## Sc2AlN3(001) surface (C2/m, #12), film thickness 11.8 Å
r²SCAN results
E_surf: 2.17 J/m²

## SnSiGeN4 (P21/m, #11)
PBEsol results
volume per atom: 13.0 Å^3/atom

## HfTiVN3 (P3m1, #156), neutral Vac_Ti center, supercell of 24 atoms
PBEsol results
near-Fermi-level density of states (DOS, window half-width ≈ 0.4 eV): 0.392 states/eV per atom

## CaNiPI (R3m, #160), two-dimensional (2D) nanosheet, 3L
PBE+D3(BJ) results
near-Fermi-level density of states (DOS, window half-width ≈ 0.2 eV): 0.796 states/eV per atom
spin polarization around the Fermi energy: 8.28 %
largest local spin magnetic moment μ_spin: 0.320 μB

## CaZnPI (R3m, #160), neutral Ca_Zn center, supercell of 28 atoms
PW91 results
theoretical maximum bandgap in the neighbourhood of the Fermi energy: 1.499 eV
theoretical HOMO-LUMO gap: 1.499 eV

## Pt3NiAl6 (P3m1), Cu substituting for Pt (site 2 of 3), 1 in 9
PBEsol results
near-Fermi-level density of states (DOS, window half-width ≈ 0.4 eV): 0.215 states/eV per atom

## WMoS4 (Pm), sheet, 2 layers
LDA (VWN) results
theoretical minimum direct energy gap: 1.649 eV
observed: bulk WMoS4 (alloy, P63/mmc): smallest direct gap 1.92 eV (80 K, reflectance)

## ordered Sn0.5Si0.5C (P3m1, #156), neutral Sn_Si center (site 1 of 2), 32-atom cell, μ_i = μ_i(pure element)
MACE-MPA-0+D3(BJ) (machine-learned potential) results
energy of formation: 1.53 eV

## Nb3V (Pmma, #51)
PET-OMat-S (machine-learned potential) results
remark: without LO-TO splitting
highest optical phonon frequency at Γ: 234 cm-1

## HfOs2(10-10) surface (P63/mmc, #194), film thickness 4.5 Å
PBE results
average distance from each atom to its closest neighbor: 2.636 Å
vertical distance between the film's topmost and bottommost nuclei: 3.088 Å
minimum nearest-neighbour distance: 2.432 Å

## Ge2NCl (Pmn21, #31), two-dimensional (2D) nanosheet, 2L
rev-vdW-DF2 results
E_vac − E_CBM: 4.81 eV

## NbRu2Al(110) surface (Fm-3m, #225), film thickness 4.4 Å
PBEsol results
remark: doubtful: it includes the strain energy of another functional's geometry
E_surf: 2.67 J/m²

## hexagonal LiO(11-20) surface (P63/mmc, #194), film thickness 7.9 Å
LDA results
E_vac − E_CBM: 3.08 eV

## W2Ta3 (Fmmm, #69), neutral Ta_W center, Ta-rich limit, 35-atom supercell
r²SCAN+D3(BJ)-ATM results
remark: doubtful: it includes the strain energy of another functional's geometry
energy of formation: -0.12 eV

## ordered NiP0.5As0.5 (P-6m2, #187)
PET-OMat-S (machine-learned potential) results
volume per atom: 13.4 Å^3/atom

## MgZn3O4 (Amm2), (010) surface, 3.8 Å film
rigid-ion Morse (force field) results
remark: doubtful: the cell's symmetry or starting geometry may have kept it from a lower structure
E_surf: 3.05 J/m²